Calculated properties

Al₂InScN₄(112̄0) (No. 156), 5.0 Å film by B3LYP -> VBM depth below vacuum 5.49 eV
In₃NPAs(112̄0) (No. 156), 4.0 Å film by r2SCAN+rVV10 -> VBM depth below vacuum 5.62 eV
SnGeSTe(112̄0) (No. 160), 6.2 Å film by LDA -> VBM depth below vacuum 4.72 eV
GeMg₂Se₃(112̄0) (No. 164), 7.9 Å film by rSCAN -> VBM depth below vacuum 5.12 eV
PbSiC2 (P63mc), (11-20) surface, 5.1 Å film by PBE -> VBM depth below vacuum 4.47 eV
MoW₂S₄Se₂ (No. 8), 2D sheet, 2 layers by PBE+D3(BJ) (remark: doubtful) -> VBM depth below vacuum 5.55 eV
sphalerite zinc telluride(110), 10.9 Å film by HSE06 -> VBM depth below vacuum 5.72 eV; vs measured: ionisation energy = 5.75 eV ((110) face)
AuInTe2 (P3m1), (11-20) surface, 4.5 Å film by PBEsol -> VBM depth below vacuum 5.32 eV
caesium iodide, (001) surface slab, about 12 Å thick by HSE06@PBE -> VBM depth below vacuum 6.09 eV
GaInTe₂ (No. 186), 2D sheet, 1 layer by optB86b-vdW (remark: doubtful) -> VBM depth below vacuum 5.43 eV
In₂SeS (No. 11), 2D sheet, 2 layers by PBEsol+D3 -> VBM depth below vacuum 5.67 eV
CdHgSTe(112̄0) (No. 156), 4.4 Å film by PBEsol -> VBM depth below vacuum 5.59 eV